Ge$_3$SeTe$_2$ [Pmmn] by BEEF-vdW => V/N 27.9 Å3/atom
C$_{10}$H$_{14}$N$_4$O$_3$ [P-1] by DFT-LDA => CBM effective mass 1.72 m0
CuKF$_6$ [R-3] by DFT (PBEsol) (remark: without LO-TO splitting) => highest-frequency Γ mode without LO–TO splitting 632 1/cm
V6CuTeSe [P-6] by DFT (PBEsol) => electronic density of states near the Fermi level (within about 0.2 eV) 0.892 states/eV per atom
In$_2$Ni$_3$AgZr$_2$ [P-4m2], +1.5% uniaxial strain along [001] by DFT (r2SCAN) => calculated VBM–CBM gap 0.00 eV
MgAg5P [P4/mmm] by DFT (r2SCAN) => heat of formation 0.02 eV atom⁻¹
NiMo$_2$W$_2$ [P1], -1.5% biaxial strain in the (001) plane by PET-OMat-S (machine-learned potential) => strain energy E$_s$ 4.615 meV atom⁻¹, average in-plane stress (tensile positive) -3.297 GPa
Pt$_2$Si$_3$ [P6$_3$/mmc] by r²SCAN-L => V/N 16.2 Å3/atom
MgPb$_2$Se$_3$ [Immm] by EV93 (remark: doubtful) => CBM effective mass 0.24 m0
Hf3N4 [C2/m] by DFT (r2SCAN) => V/N 13.0 Å3/atom [experiment: Hf3N4 (I-43d): volume 10.75 Å³/atom (diffraction)]
AuPd [Fd-3m] by WC (remark: doubtful: the k-mesh, or the interpolation on it, may be too coarse) => electronic density of states near the Fermi level (within about 0.4 eV) 0.859 states/eV per atom
Co5Pd2Ni5 [C2/m], -3% biaxial strain in the (010) plane by DFT (r2SCAN) => longest center-to-vertex distance in the Ni coordination polyhedron 2.643 Å, (010) out-of-plane strain 3.376 %